First-principles data

CaCl₂I₂Rb₂ (I4/mmm) | PBEsol | elastic stiffness c13: 5.65 GPa | elastic stiffness c33: 27.15 GPa | elastic stiffness c44: 3.72 GPa | VRH Poisson's ratio: 0.293 | longitudinal sound speed in the polycrystalline material: 2.817 km/s | shear sound speed (polycrystalline): 1.523 km/s
Zn2SiO4 (Fd-3m) | PBEsol+U | mean high-frequency relative permittivity: 3.758 | directionally averaged long-wavelength refractive index: 1.938 | birefringence n_∥ − n_⊥ relative to the optic axis: 0.000 [experiment: Zn2SiO4 (phase not stated): size of the birefringence 0.009 (at 589 nm, biaxial form); Zn2SiO4 (willemite, R-3): refractive index 1.691 (at 589 nm)]
AgInTe₂ (P4̄m2) | PBEsol+SOC (remark: doubtful: it includes the strain energy of another functional's geometry) | ΔE relative to I4̄2d: 8.75 meV per atom
TiRuGa (Imma) | r2SCAN+SOC | electronic density of states near the Fermi level (within about 0.2 eV): 1.063 states/eV per atom
ordered CdS₀.₂₅Se₀.₂₅Te₀.₅ (I4̄2m), keeping the Hg₄SSeTe₂ lattice | r2SCAN+D3(BJ)-ATM | computed electronic band gap: 0.9 eV
CGaHf₂ (R3m) | HSE06 | electronic density of states near the Fermi level (within about 0.2 eV): 0.191 states/eV per atom | mean magnitude of the group velocity on the Fermi surface: 7.521 10⁵ m/s
OS₈W₃ (Cmmm), at 8 gigapascals | vdW-DF-cx (remark: without LO-TO splitting) | maximum zone-center phonon frequency (no LO-TO splitting): 623 cm^-1
Mg2AlBiO6 (R3) | r2SCAN+D3(BJ)-ATM (remark: doubtful) | m_h* (harmonic average over directions): 1.933 m0
PbS₄Si (I4̄) | PET-OMat-S (machine-learned potential) | ΔE_f: -0.3 eV per atom
Ta4Au (Fmmm) | PET-OMat-S (machine-learned potential) | volume per atom: 18 Å³/atom
ordered Ga₁.₅Al₀.₅PN (Cmm2) | r2SCAN | Hill-averaged shear modulus G_H: 73.15 GPa | VRH-averaged elastic modulus E: 183.6 GPa | VRH Poisson's ratio: 0.255 | empirical Vickers hardness estimate: 11.05 GPa | longitudinal sound speed in the polycrystalline material: 7.089 km/s | shear sound speed (polycrystalline): 4.066 km/s
MgO | HSE06+BSE | refractive index at λ = 589 nm from the Bethe–Salpeter equation: 1.851 [experiment: refractive index 1.74 (mean index)]
AsIn₃Te₄Zn (P1) | HSE06 | volume per atom: 33 Å³/atom
ordered InP₀.₇₅Sb₀.₂₅ (P3m1) | MACE-MPA-0 (machine-learned potential) | lowest Γ-point phonon frequency excluding acoustic modes (imaginary reported as negative): 34.18 cm^-1
Fe₃Ge₂Pb (P6̄m2) | HSE06 | volume per atom: 18 Å³/atom
CuFePd₂ (P4/mmm) | PET-OMat-S (machine-learned potential) | ΔE_f: -0.1 eV per atom
ordered Mg₀.₇₅Zn₀.₂₅O (C2/m), (100) biaxial strain, ε = +1.5% | PBEsol | energy relative to the unstrained structure: 4.590 meV per atom | mean in-plane stress (negative in compression): 5.379 GPa
GeS (P3m1), (0001) biaxial strain, ε = -1% | rev-vdW-DF2 | volume per atom: 23 Å³/atom [experiment: unstrained GeS (Pnma): volume 20.48 Å³/atom (diffraction)]
GaPtTi₆ (Pm3̄) | r2SCAN | electronic density of states near the Fermi level (within about 0.2 eV): 1.154 states/eV per atom
Cu6GaGe (P-6m2) | HSE06 | ΔE_f: -0.1 eV per atom
PSi₂Ti₃Zr₃ (P6̄2m) | r2SCAN+SOC | ΔE_f: -1.0 eV per atom
AlBiGa₂P₂ (Imm2) | MACE-MPA-0 (machine-learned potential) | ΔE_f: -0.2 eV per atom
Br₃CsK₂ (Immm) | LDA (VWN) | computed direct gap E_g,dir: 3.904 eV
Sn3N4 (R-3m) | TASK | m_h* (harmonic average over directions): 0.227 m0
ScRh2In (Fm-3m) | r2SCAN | crystallographic density D_x: 9.297 g/cm3 | average nearest-neighbor distance: 2.768 Å | lattice constant a: 6.392 Å | mean distance between the scandium site and the 8 closest atoms: 2.768 Å
NNiSiY (P4/nmm) | r2SCAN | electronic density of states near the Fermi level (within about 0.2 eV): 0.373 states/eV per atom | Hill-averaged shear modulus G_H: 84.51 GPa | VRH-averaged elastic modulus E: 216.2 GPa | elastic stiffness c11: 224.2 GPa | elastic stiffness c12: 114.3 GPa | elastic stiffness c13: 120.0 GPa
SrMnCoP2 (I-4m2) | PBEsol | volume per atom: 16 Å³/atom
Ti4Nb4SeS3 (I4mm) | vdW-DF-cx (remark: doubtful: it includes the strain energy of another functional's geometry) | ΔE_f: -1.0 eV per atom
Cl₆Na₂SnZn (R3) | r2SCAN | lowest Γ-point phonon frequency excluding acoustic modes (imaginary reported as negative): 58.79 cm^-1
NiPdSiTi (F4̄3m) | PBEsol | lowest Γ-point phonon frequency excluding acoustic modes (imaginary reported as negative): 68.41 cm^-1
In₄NPSb₂ (Amm2) | AM05 | electronic density of states near the Fermi level (within about 0.2 eV): 0.306 states/eV per atom
ordered CsMgAs₀.₅Sb₀.₅ (P4mm) | N12 (remark: without LO-TO splitting) | maximum zone-center phonon frequency (no LO-TO splitting): 263 cm^-1